Formula, Symmetry, Case, Theory, Remark, Volume [Å3/atom], experiment
Cs2AgBiCl6, Fm-3m, at 4 GPa, GGA-PBE, -, 29.3, "Cs2AgBiCl6 (Fm-3m) at ambient pressure: volume 31.43 Å³/atom (293 K, diffraction)"
MgZnAsCl, P3m1, at 4.5 GPa, LAK, -, 22.2, -
TiVO4, No. 30, -1% strain applied along the [001] axis, PET-OMat-S (machine-learned potential), -, 10.3, -
BiVTe4, No. 187, -, PBE+D3(BJ), -, 27.0, -
NaMg4LaSb4, No. 10, -, GGA-PBEsol, -, 28.5, -
Bi2RuAlO6, R-3, -, GGA-PBEsol, -, 11.5, -
SnHfO3, No. 148, -4.5% (0001) biaxial strain, rev-vdW-DF2, -, 16.5, -
Si2GeSn, P3m1, -, PET-OMat-S (machine-learned potential), doubtful: it relaxed to a cell whose proportions differ from the given one's by over 8%, 24.5, -
tetragonal rutile tin dioxide, -, -, GGA-PBE, -, 12.6, volume 11.91 Å³/atom (diffraction)
SnWS4, P-6m2, -, vdW-DF-C09, -, 19.4, -
YAuAl, No. 216, -, GGA-PBE, -, 24.0, -
SiO2 (silica), No. 33, -, GGA-PBE, -, 15.5, "SiO2 (P3221): volume 12.56 Å³/atom (298 K, diffraction)"
CoCdSb2S2, Pm, -, PET-OMat-S (machine-learned potential), -, 21.2, -
Al4NAs3, No. 38, -, GGA-PBEsol, -, 19.1, -
wurtzite gallium arsenide, -, -, GFN1-xTB (tight binding), -, 24.1, GaAs (F-43m): volume 22.59 Å³/atom (diffraction)
CuSeS, No. 29, -, WC, -, 17.1, -
InGaO3, No. 8, +1% strain applied along the [001] axis, MACE-MPA-0 (machine-learned potential), -, 12.4, unstrained InGaO3 (P63/mmc): volume 11.42 Å³/atom (diffraction)
In5GaNAs5, No. 8, +0.75% strain applied along the [001] axis, PET-OMat-S (machine-learned potential), -, 26.1, -
GeSi2N4, No. 160, +1.5% strain applied along the [0001] axis, PET-OMat-S (machine-learned potential), -, 9.1, -
CsCl-type VFe, -, -1.5% (001) biaxial strain, GGA-PBEsol, -, 11.3, unstrained VFe (Pm-3m): volume 12.32 Å³/atom (diffraction)
Zr3MoN2, No. 44, -, GGA-PBE, -, 15.4, -
ordered Si0.5Ge0.5, No. 166, +1.5% (0001) biaxial strain, GGA-PBEsol, -, 22.0, -
NiAl2, P-3m1, -, GGA-PBE, -, 13.9, -
TaNbO5, No. 63, -, vdW-DF-cx, -, 18.9, -
ordered Zr0.5Ti0.5O2, No. 12, -0.75% (010) biaxial strain, r²SCAN, -, 13.2, -
ordered Ba0.5Sr0.5TiO3, No. 123, -, rigid-ion Morse (force field), -, 12.4, -
cubic BTO, No. 221, -0.8% strain applied along the [110] axis, GGA-PBE, -, 13.0, unstrained BaTiO3 (Pm-3m): volume 12.87 Å³/atom (diffraction)
Ag2InVO5, No. 99, -, r²SCAN, -, 13.3, -
MgLaGa, No. 189, -, GGA-PBEsol, -, 24.7, volume 25.56 Å³/atom (diffraction)
Pt6PbSb, No. 123, -0.75% strain applied along the [110] axis, GGA-PBE, -, 17.3, -
Ta3VO10, No. 38, +0.75% (100) biaxial strain, GGA-PBE, -, 17.0, -
CuCo2Pd, No. 99, -, GGA-PBE, -, 12.4, -